Simulation summary

Sb4SSe3Te2 (space group R3m), -2% biaxial strain in the (0001) plane; TASK; mean electron effective mass: 0.23 electron masses
LaZrO2 (space group R-3m, #166); SevenNet-l3i5 (machine-learned potential); volume: 15.0 Å³ per atom
Ta2Co (space group I4/mcm, #140); r2SCAN; lattice constant a: 6.080 Å; lattice constant c: 4.965 Å; density: 15.23 g/cm³; mean distance to the nearest neighbour: 2.559 Å [experimental value: a = 6.116, c = 4.969 Å (diffraction)]
PbZn2O3 (space group Immm, #71), at a pressure of 5 GPa; HSE06; computed smallest direct gap: 2.879 eV; hole mass (harmonic mean over directions): 0.681 m_e